{"formula": "MnFe3Co4", "sg": "Cm", "xc": "DFT (PBEsol)", "remark": "doubtful", "density of states within about 0.2 eV of the Fermi energy [states/eV per atom]": 1.046}
{"formula": "hexagonal Ti9Nb", "sg": "P-6m2, no. 187", "case": "+1.5% [0001] uniaxial strain", "xc": "DFT (PBEsol)", "density of states within about 0.2 eV of the Fermi energy [states/eV per atom]": 1.240, "strain-induced change in total energy [meV atom⁻¹]": 1.341, "uniaxial normal stress (compression negative) [GPa]": 2.304}
{"formula": "orthorhombic RuPtPdNi", "sg": "Pmmm, no. 47", "xc": "DFT (PBEsol)", "density of states within about 0.2 eV of the Fermi energy [states/eV per atom]": 1.505, "average Fermi velocity [10⁵ m/s]": 2.856}
{"formula": "Sn2Si3C4Ge", "sg": "Cm", "case": "+1% biaxial strain in the (001) plane", "xc": "DFT (PBEsol)", "remark": "doubtful: the k-mesh, or the interpolation on it, may be too coarse", "density of states within about 0.2 eV of the Fermi energy [states/eV per atom]": 0.111}
{"formula": "CoNiGeSi", "sg": "Pmc21", "case": "+3% uniaxial strain along [100], other dimensions held", "xc": "DFT-LDA", "density of states within about 0.2 eV of the Fermi energy [states/eV per atom]": 0.360}
{"formula": "hexagonal LaCrGe3", "sg": "P63/mmc, no. 194", "case": "(0001) in-plane biaxial strain of -2%", "xc": "DFT (PBEsol)", "density of states within about 0.2 eV of the Fermi energy [states/eV per atom]": 0.364, "spin polarization near the Fermi level [%]": -62.14, "max. atomic spin moment ms [μB]": 1.352, "strain-induced change in total energy [meV atom⁻¹]": 13.41, "mean in-plane normal stress in the tension-positive convention [GPa]": -5.891, "measured": "unstrained LaCrGe3 (hexagonal perovskite, P63/mmc): ordered moment = 1.4 μB (for Cr, 5 K, neutron powder diffraction)"}
{"formula": "face-centered cubic Ta", "xc": "DFT (r2SCAN)", "density of states within about 0.2 eV of the Fermi energy [states/eV per atom]": 1.107, "average Fermi velocity [10⁵ m/s]": 5.850}
{"formula": "hexagonal Hg", "sg": "P6/mmm, no. 191", "xc": "PBE+D3", "remark": "doubtful", "density of states within about 0.2 eV of the Fermi energy [states/eV per atom]": 0.155}
{"formula": "hexagonal In2Bi", "sg": "P6/mmm, no. 191", "xc": "LAK", "remark": "doubtful", "density of states within about 0.2 eV of the Fermi energy [states/eV per atom]": 0.400}
{"formula": "monoclinic PdPt2NiSi4", "sg": "Pm, no. 6", "case": "pressure: 8 GPa", "xc": "LAK", "density of states within about 0.2 eV of the Fermi energy [states/eV per atom]": 0.243}
{"formula": "monoclinic AuCu3Sn4", "sg": "C2/m, no. 12", "xc": "revTPSS", "density of states within about 0.2 eV of the Fermi energy [states/eV per atom]": 0.314}
{"formula": "Hf2Zr3N5", "sg": "C2/m", "case": "+4.5% shear strain between [001] and [010]", "xc": "DFT (PBEsol)", "density of states within about 0.2 eV of the Fermi energy [states/eV per atom]": 0.319, "strain-induced change in total energy [meV atom⁻¹]": 15.05, "shearing stress [GPa]": 9.281}
{"formula": "tetragonal Ru4BiP", "sg": "P4mm, no. 99", "xc": "rev-vdW-DF2", "density of states within about 0.2 eV of the Fermi energy [states/eV per atom]": 0.963}
{"formula": "cubic RuCoAl2", "sg": "Fm-3m, no. 225", "case": "-1.6% [111] uniaxial strain", "xc": "DFT (PBE)", "density of states within about 0.2 eV of the Fermi energy [states/eV per atom]": 0.510, "average Fermi velocity [10⁵ m/s]": 4.696, "strain-induced change in total energy [meV atom⁻¹]": 3.218, "uniaxial normal stress (compression negative) [GPa]": -5.230}
{"formula": "CuIn2GeO6", "sg": "P-6m2", "case": "+1.2% biaxial strain in the (0001) plane", "xc": "DFT (PBEsol)", "density of states within about 0.2 eV of the Fermi energy [states/eV per atom]": 0.132, "spin polarization near the Fermi level [%]": 19.81, "max. atomic spin moment ms [μB]": 0.617, "strain-induced change in total energy [meV atom⁻¹]": 1.940, "mean in-plane normal stress in the tension-positive convention [GPa]": 2.390}
{"formula": "trigonal Hf2TaC2N", "sg": "P-3m1, no. 164", "xc": "DFT (PBEsol)", "density of states within about 0.2 eV of the Fermi energy [states/eV per atom]": 0.249, "unscreened plasma energy averaged over polarisation directions [eV]": 5.866, "basal-plane Drude plasma energy ħω_p [eV]": 6.350, "c-axis unscreened plasma energy [eV]": 4.752, "⟨ρλ⟩ (orientational average) [10⁻¹⁶ Ω m²]": 11.51, "product of resistivity and electron mean free path in the ab plane [10⁻¹⁶ Ω m²]": 9.971}
{"formula": "Mo2GaC MAX phase", "sg": "P63/mmc, no. 194", "case": "-0.8% [1-100] uniaxial strain", "xc": "DFT (PBEsol)", "density of states within about 0.2 eV of the Fermi energy [states/eV per atom]": 0.547, "strain-induced change in total energy [meV atom⁻¹]": 0.517, "uniaxial normal stress (compression negative) [GPa]": -1.690}
{"formula": "monoclinic GeSi6C", "sg": "Cm, no. 8", "xc": "vdW-DF-cx", "density of states within about 0.2 eV of the Fermi energy [states/eV per atom]": 0.061}
{"formula": "tetragonal Hf2RuNi", "sg": "P4/mmm, no. 123", "xc": "DFT (PBEsol)", "density of states within about 0.2 eV of the Fermi energy [states/eV per atom]": 0.694}
{"formula": "trigonal CoAg", "sg": "P-3m1, no. 164", "xc": "DFT (PBEsol)", "density of states within about 0.2 eV of the Fermi energy [states/eV per atom]": 0.594, "average Fermi velocity [10⁵ m/s]": 4.887, "spin polarization near the Fermi level [%]": -47.76, "max. atomic spin moment ms [μB]": 1.825}
{"formula": "orthorhombic WMo", "sg": "Cmmm, no. 65", "xc": "DFT (PBE)", "density of states within about 0.2 eV of the Fermi energy [states/eV per atom]": 0.547, "average Fermi velocity [10⁵ m/s]": 7.598, "relative energy E_rel (reference: Ama2 structure) [meV atom⁻¹]": -85.31}
{"formula": "orthorhombic TaNbCN", "sg": "Pmm2, no. 25", "xc": "SCAN", "density of states within about 0.2 eV of the Fermi energy [states/eV per atom]": 0.501}
{"formula": "cubic Eu3FeO", "sg": "Pm-3m, no. 221", "case": "(110) biaxial strain, ε∥ = -3%, ε⊥ = 0", "xc": "DFT (PBEsol)", "remark": "doubtful", "density of states within about 0.2 eV of the Fermi energy [states/eV per atom]": 2.526, "spin polarization near the Fermi level [%]": 14.47}
{"formula": "rhombohedral HgMnTe2", "sg": "R3m, no. 160", "case": "at the lattice parameters of CdMnTe2", "xc": "DFT (PBE)", "remark": "doubtful", "density of states within about 0.2 eV of the Fermi energy [states/eV per atom]": 0.089, "spin polarization near the Fermi level [%]": -8.36}
{"formula": "orthorhombic AgBi2Au", "sg": "Cmmm, no. 65", "case": "at the lattice parameters of AgIn2Au", "xc": "DFT-LDA", "density of states within about 0.2 eV of the Fermi energy [states/eV per atom]": 0.345, "average Fermi velocity [10⁵ m/s]": 12.61}
{"formula": "tetragonal Fe2RuPd", "sg": "P4/mmm, no. 123", "case": "at the lattice parameters of Fe2CoPd", "xc": "DFT (PBEsol)", "density of states within about 0.2 eV of the Fermi energy [states/eV per atom]": 1.231, "average Fermi velocity [10⁵ m/s]": 2.643, "spin polarization near the Fermi level [%]": -17.84, "max. atomic spin moment ms [μB]": 2.359}
{"formula": "hexagonal TiCo", "sg": "P-6m2, no. 187", "xc": "DFT (r2SCAN)", "density of states within about 0.2 eV of the Fermi energy [states/eV per atom]": 1.289, "average Fermi velocity [10⁵ m/s]": 2.328}
{"formula": "D022 VNi3", "sg": "I4/mmm, no. 139", "case": "+0.5% [001] uniaxial strain", "xc": "DFT-LDA", "density of states within about 0.2 eV of the Fermi energy [states/eV per atom]": 0.665, "average Fermi velocity [10⁵ m/s]": 2.742}
{"formula": "orthorhombic TiMoIrAg", "sg": "Pmm2, no. 25", "xc": "DFT-LDA", "density of states within about 0.2 eV of the Fermi energy [states/eV per atom]": 0.941, "average Fermi velocity [10⁵ m/s]": 2.860}
{"formula": "orthorhombic Cu2ClBr", "sg": "Amm2, no. 38", "xc": "DFT (PBE)", "remark": "doubtful", "density of states within about 0.2 eV of the Fermi energy [states/eV per atom]": 0.046}
{"formula": "Co2PdSi6", "sg": "P-3m1", "case": "on the lattice of Co2NiSi6", "xc": "DFT (PBEsol)", "density of states within about 0.2 eV of the Fermi energy [states/eV per atom]": 0.221}
{"formula": "PtCu", "sg": "P4/mmm", "case": "at 9 GPa", "xc": "WC", "density of states within about 0.2 eV of the Fermi energy [states/eV per atom]": 0.888, "average Fermi velocity [10⁵ m/s]": 4.015}